compound & symmetry & case & functional & remark & m_e* [m_0] & experiment \\
\hline
ordered AsSbS1.5TeSe0.5 & - & sheet & GLLB-SC & - & 0.30 & - \\
SnGePbSiO8 & Imm2 & - & GGA-PBE & - & 0.15 & - \\
MgZnSi2O6 & Cm & +2% uniaxial strain along [010], other dimensions held & GGA-PBEsol & - & 0.38 & - \\
InAlS3 & R3c & (0001)-plane biaxial strain: +2% & GLLB-SC & - & 0.20 & - \\
Sr3AsSb & Pm-3m & - & PBEsol+D3(BJ) & doubtful: the gap is so narrow that the bands may be inverted & 0.03 & - \\
GaB5N6 & P-62m & - & GFN1-xTB (tight binding) & doubtful: it relaxed to a cell whose proportions differ from the given one's by over 8% & 1.24 & - \\
ordered Ga0.25Al0.75P0.75As0.25 & Cm & under biaxial strain of +2% in the (001) plane, other dimensions fixed & GGA-PBEsol & - & 0.40 & - \\
BiSbO4 & P2_1/c & (001)-plane biaxial strain: -1.5% & PBE+D3(BJ) & - & 0.49 & - \\
ordered HfSn0.5Si0.5O4 & I-4m2 & - & TASK & - & 0.75 & - \\
ordered Si0.75Ge0.25O2 & C2 & applied [010]–[001] shear of +2.25% & WC & - & 0.61 & - \\
ordered Ta0.75Nb0.25NO & Cm & - & GGA-PBE & doubtful & 1.52 & - \\
ordered Hf0.5Ti0.5O2 & I-4m2 & (001)-plane biaxial strain: -1.2% & GGA-PBEsol & doubtful & 0.78 & - \\
ordered Sn0.5Ge0.5Se1.25S0.75 & - & sheet, -1.2% equibiaxial in-plane strain & GLLB-SC & - & 0.37 & - \\
cubic Si3N4 & - & (001)-plane biaxial strain: +1.5% & GGA-PBEsol & - & 0.38 & Si3N4 (amorphous): electron mass = 0.5 m_e (film, approximate value) \\
Bi2O2Se & I4/mmm & 1.5 GPa & LDA & - & 0.15 & Bi2O2Se (tetragonal anti-ThCr2Si2 type, I4/mmm) at ambient pressure: electron mass = 0.17 m_e (single crystal, in the basal plane, Shubnikov-de Haas) \\
TiSiO4 & P2_1 & constrained to the SiGeO4 lattice & rSCAN & doubtful & 4.96 & - \\